Formula; Symmetry; Case; lab value; Theory; Remark; Calculated E_gap [eV]
YInGaN3; I4mm, No. 107; -; -; PBE0; doubtful: the step to a band edge, which was taken from another method's bands, may not hold here; 1.56
Hf2NiCu; Amm2; -0.8% biaxial strain in the (010) plane; -; GGA-PBEsol; -; 0.00
CdZn4SSe4; Imm2, No. 44; shear strain of +2.4% between the [001] and [100] directions; -; r²SCAN; -; 1.69
Co3Bi2Te2; C2/m; -; -; WC; -; 0.00
BaSrZr2O6; P4/mmm, No. 123; (001)-plane biaxial strain: +3%; -; HSE06@PBE; -; 4.87
ZrTe2I2; -; sheet; -; GGA-PBEsol; -; 0.99
PbSnP2; R3m; -; -; PBE+D3; -; 0.45
GeCSi6; R3, No. 146; (0001) in-plane biaxial strain of -3%, no out-of-plane cell relaxation; -; GGA-PBEsol; -; 0.00
A-lanthanum oxide; -; -; band gap 5.5 eV (optical edge); AM05; -; 3.82
β-copper(I) chloride; -; (0001) in-plane biaxial strain of +3%, no out-of-plane cell relaxation; unstrained CuCl (F-43m): band gap 3.4 eV (direct); GGA-PBE; -; 0.44
Pb2P2S7; C2; +1% uniaxial strain along [001]; -; HSE06@PBE; -; 2.39
VN; P63/mmc; -3% biaxial strain in the (0001) plane, other dimensions held; unstrained VN (NaCl type, Fm-3m): band gap 0 eV (a metal, no gap); LDA; -; 0.00
SnSi4C5; P3m1; -; -; HSE06@PBE; -; 1.80
cuprous aluminum tetrachloride (CuAlCl4); P2/m, No. 10; +1.2% strain applied along the [100] axis; unstrained CuAlCl4 (P-42c): optical gap 4.3 eV (powder, diffuse reflectance edge); HSE; -; 3.58
silver niobate (AgNbO3); Fd-3m, No. 227; -; AgNbO3 (phase not stated): band gap 2.8 eV (approximate); GGA-PBE; -; 0.91
ordered Ga0.5Al1.5S3; R3, No. 146; (0001) in-plane biaxial strain of +1.6%, no out-of-plane cell relaxation; -; HSE06+D3(BJ); -; 2.73
Zr2TiN3; P-3m1, No. 164; (0001)-plane biaxial strain: -1.5%; -; r²SCAN; -; 0.00
BiSbSTe2; R3m, No. 160; -; -; GW (G0W0 from PBE); -; 0.71
ordered MgSe0.25Te0.75; P3m1, No. 156; (0001)-plane biaxial strain: -1.5%; -; r²SCAN; -; 2.71
TiWO5; I4mm, No. 107; under an applied pressure of 6 GPa; -; HSE; -; 2.12
Ga3As2Sb; C2221, No. 20; -; -; GGA-PBEsol; -; 0.16
AlGe2TaO6; Fm-3m; at 4 GPa; -; GGA-PBEsol; -; 1.98
InGaPSb; R3m, No. 160; keeping the InGaAsSb lattice; -; GGA-PBEsol; -; 0.00
SnSi6Ge7; C2, No. 5; (100)-plane biaxial strain: -1%; -; GFN1-xTB (tight binding); -; 0.30
AlSbP2Cl2; P2/m, No. 10; -; -; LDA; -; 0.00
ordered Nb0.75Ta0.25C; R-3m, No. 166; keeping the Zr3TaC4 lattice; -; GGA-PBEsol; -; 0.00
ordered Hf0.5Zr0.5O2; Pc, No. 7; (010)-plane biaxial strain: -0.5%; -; HSE06@PBE; -; 5.71
Y2O3; P-4m2; -; Y2O3 (Ia-3): band gap 5.6 eV (approximate value); HSE; -; 3.08
SrPtSb; P-6m2, No. 187; (0001)-plane biaxial strain: +0.75%; -; GGA-PBEsol; -; 0.00
KAgBr2; P-3m1, No. 164; under an applied pressure of 3 GPa; -; TPSS; -; 2.62
AuSi2N3; Cmc21, No. 36; -; -; HSE06@PBE; -; 2.84
InAl2Sb2As; Imm2, No. 44; -; -; GGA-PBE; -; 0.60